First-principles data

PBE+D3 run on Heusler GaMnRu2 in Fm-3m finished: a-axis length = 5.933 Å [measured: a = 5.992 Å (L21, 298 K)]
B3LYP run on C15 Laves phase CeIr2 finished: V/N = 19.5 Å³ per atom
r2SCAN+rVV10 run on FeO4Sb2 in P42/mbc finished: a-axis length = 8.578 Å, unit-cell edge length c = 5.847 Å [measured: a = 8.61, c = 5.93 Å (schafarzikite)]
PBEsol run on Bi2Cl8Hg3S2 in C2/m finished: a-axis length = 12.965 Å, lattice parameter b = 7.435 Å, unit-cell edge length c = 9.295 Å, angle β between lattice vectors a and c = 117.78 ° [measured: a = 12.938, b = 7.383, c = 9.261 Å (on the paper's own axes)]
G0W0@r2SCAN, plus r2SCAN's shift by spin-orbit coupling run on hexagonal Na3Sb in P63/mmc, on the r2SCAN+rVV10 structure finished: theoretical smallest direct gap = 1.32 eV [measured: band gap = 1.1 eV (hexagonal, n-type photocathode)]
MS2 run on FeSi-type CrSi finished: net spin moment = 0.56 μ_B/atom
r2SCAN run on CaO3Sn in Pnma finished: B_0 = 166 GPa [measured: bulk modulus = 163 GPa (high-pressure diffraction)]
RPBE run on chalcopyrite ZnGeAs2 in I-42d finished: sound velocity, longitudinal = 4.53 km/s, transverse acoustic velocity = 2.69 km/s, Debye temperature θ_D = 304 K [measured: transverse speed of sound = 2.73 km/s, Debye temperature = 263 K (from elastic constants)]
HSE06, corrected for spin-orbit coupling run on CdCs2Se8Sn3 in P212121 finished: theoretical VBM–CBM gap = 2.27 eV [measured: band gap = 2.16 eV (orthorhombic)]
rVV10 run on benitoite (BaO9Si3Ti) finished: a-axis length = 6.701 Å, unit-cell edge length c = 9.880 Å [measured: a = 6.61, c = 9.72 Å (benitoite)]
LDA run on bismuthinite (Bi2S3) finished: static dielectric constant κ = 69.0 [measured: static permittivity = 100 (single crystal)]
rVV10 run on rocksalt ILi finished: shear modulus (isotropic average) = 13.6 GPa, isotropic Young's modulus = 34.0 GPa, Poisson's ratio (polycrystalline average) = 0.250, single-crystal elastic constant C11 = 38.3 GPa, single-crystal elastic constant C12 = 14.9 GPa, single-crystal elastic constant C13 = 14.9 GPa [measured: shear modulus = 10.89 GPa (NaCl structure, polycrystal, 298 K, Voigt-Reuss-Hill average of single-crystal constants, from single-crystal elastic constants), Young's modulus = 27.45 GPa (NaCl structure, polycrystal, 298 K, Voigt-Reuss-Hill average of single-crystal constants, from single-crystal elastic constants), Poisson's ratio = 0.264 (single crystal, 300 K), C11 = 28.5 GPa (300 K), C12 = 14 GPa (rock salt, single crystal)]
revPBE+D3 run on LuSi in Cmcm finished: V/N = 19.1 Å³ per atom
BEEF-vdW run on Br5Pb2Rb in I4/mcm finished: V/N = 36.0 Å³ per atom [measured: volume = 32.05 Å³/atom (diffraction)]
HSE06+D3 run on CoLi3MnNiO6 in C2 finished: theoretical VBM–CBM gap = 3.48 eV
HSEsol run on Ba3Se9Ta2 in P21/c finished: a-axis length = 7.285 Å, lattice parameter b = 12.375 Å, unit-cell edge length c = 17.505 Å, angle β between lattice vectors a and c = 97.50 ° [measured: a = 7.358, b = 12.374, c = 17.593 Å (monoclinic Ba3TM2Se9 type, 273 K, single-crystal XRD, on the paper's own axes)]
revPBE+D3 run on hcp Zn in P63/mmc finished: a-axis length = 2.612 Å, unit-cell edge length c = 4.673 Å [measured: a = 2.66 Å (hex)]
optB86b-vdW run on O4VY in I41/amd finished: a-axis length = 7.135 Å, unit-cell edge length c = 6.288 Å [measured: a = 7.119, c = 6.29 Å (single crystal, 300 K)]
DD-RSH-CAM with spin-orbit coupling run on AsK3Se11Ta2 in Cc, cell and ions relaxed in r2SCAN+rVV10 finished: theoretical smallest direct gap = 2.31 eV
r2SCANh run on tarapacaite (CrK2O4) finished: a-axis length = 7.619 Å, lattice parameter b = 5.847 Å, unit-cell edge length c = 10.333 Å [measured: a = 7.663, b = 5.922, c = 10.388 Å (diffraction, on the paper's own axes)]
optB88-vdW run on antifluorite Mg2Sn finished: E_f = -0.26 eV atom⁻¹ [measured: formation enthalpy = -76.57 kJ/mol]
r2SCAN+D4 run on FeB-type MnB in Pnma finished: a-axis length = 5.460 Å, lattice parameter b = 2.950 Å, unit-cell edge length c = 4.094 Å [measured: a = 5.58, b = 2.98, c = 4.15 Å (room-temperature XRD, on the paper's own axes)]
AM05 run on BaMn2P2 in I4/mmm finished: a-axis length = 3.753 Å, unit-cell edge length c = 12.581 Å [measured: a = 4.038, c = 13.065 Å (ThCr2Si2-type tetragonal, 300 K, powder XRD)]
HSE06+D3 run on B6Sr in Pm-3m finished: theoretical smallest direct gap = 0.35 eV [measured: band gap = 1.0 eV (cubic hexaboride (CaB6 type), 20 K, ARPES)]